HSE06 gives Au1 Co1 In4 (No. 123) a calculated band gap of 0.00 eV.
PBEsol gives Pt1 V1 (No. 123) (-2% biaxial strain in the (001) plane) a calculated band gap of 0.00 eV.
PET-OMat-S (machine-learned potential) gives Se3 Sn1 Sr2 (No. 164) a bulk modulus B_0 of 43 GPa.
Measurements on PbMoO4 (I41/a) at ambient pressure find a thermal conductivity of 1.5 W/(m K) (295 K, quoted from Pinnow et al.) and a thermal conductivity of 1.5 W/(m K) (along c). PBEsol predicts that scheelite-type lead molybdate (at 6 GPa) has a frequency of the lowest Γ-point optical mode (negative values denote imaginary frequencies) of 64.00 cm⁻¹, an average lattice thermal conductivity at room temperature of 2.458 W m⁻¹ K⁻¹, a phonon thermal conductivity perpendicular to the c-axis at room temperature of 2.563 W m⁻¹ K⁻¹, a c-axis component of the lattice thermal conductivity tensor at room temperature of 2.249 W m⁻¹ K⁻¹ and a mean κ_lat of the monoisotopic crystal at room temperature of 2.465 W m⁻¹ K⁻¹.
r2SCAN gives Al2 Bi1 La1 O6 (No. 44) (+3% uniaxial strain along [100]) (remark: without LO-TO splitting) a highest phonon wavenumber at q = 0 (without LO–TO splitting) of 753 cm⁻¹.
rVV10 predicts that Se3 Ta1 Te1 Zr1 (No. 156) (at 4 GPa) has an atomic volume of 23.6 Å³/atom.
Experiment gives ScVO4 (I41/amd) a = 6.779, c = 6.132 Å (powder X-ray diffraction) and a density of 3600 kg/m³. HSE06 gives zircon-type scandium vanadate a cell length a of 6.775 angstrom, a lattice parameter c of 6.098 angstrom, a ρ of 3.794 g cm⁻³, an average nearest-neighbor distance of 1.764 angstrom, a distance from scandium to the closest atom in its first coordination shell of 2.134 angstrom and a longest Sc bond length in the first coordination shell of 2.359 angstrom.
MS-PBEl predicts that Mg2Co3As (R-3m) has a density of states within about 0.2 eV of the Fermi energy of 0.324 states/eV per atom, a DOS spin polarization near E_F of 6.05 % and a largest atomic spin magnetic moment of 0.833 Bohr magnetons.
r2SCAN gives ordered ZnSn0.5Ge0.5N2 (No. 82) a calculated smallest valence-to-conduction band gap at the same k-point of 1.164 eV.
MACE-MPA-0 (machine-learned potential) predicts that Cr1 Nb3 (No. 71) (remark: without LO-TO splitting) has a highest phonon wavenumber at q = 0 (without LO–TO splitting) of 214 cm⁻¹.
PBEsol gives Y4InGaN6 (P2/m) a polycrystalline shear wave velocity of 3.421 km/s and a θ_D^el of 482.0 K.
rev-vdW-DF2 predicts that ε-indium monoselenide (+1.2% biaxial strain in the (0001) plane) has a frequency of the lowest Γ-point optical mode (negative values denote imaginary frequencies) of 20.29 cm⁻¹.
r2SCAN predicts that N1 Pd1 Zr2 (No. 160) has a density of states within about 0.2 eV of the Fermi energy of 0.679 states/eV per atom, an average Fermi velocity of 2.830 10⁵ m/s, a ħω_p (directional average) of 3.338 eV, an ω_p (basal plane) of 3.862 eV, a ħω_p,c of 1.899 eV and a bulk resistivity × MFP, directional mean of 16.17 10⁻¹⁶ Ω m².
SOGGA11 predicts that MgIn2SnO6 (P-3m1) (remark: doubtful: it includes the strain energy of another functional's geometry) has a ΔE_f of -1.23 eV per atom.
PBEsol gives C6 Nb1 Ta2 V3 (No. 164) a ΔE_f of -0.56 eV per atom.
PBEsol predicts that Ag2 Cd1 Ge1 Se1 Te3 (No. 8) has a Hill-averaged shear modulus G_H of 14.19 GPa, a Hill-averaged Young's modulus of 38.66 GPa, an ω_max(Γ) of the simulation cell of 234.8 cm⁻¹, an energy of mixing ΔE_mix (reference states: Ag2CdGeTe4 and Ag2CdGeSe4, both in space group I-42m) of 5.449 meV/atom, a Poisson's ratio ν_H in the Hill approximation of 0.362 and a polycrystalline longitudinal elastic wave velocity v_l of 3.304 km/s.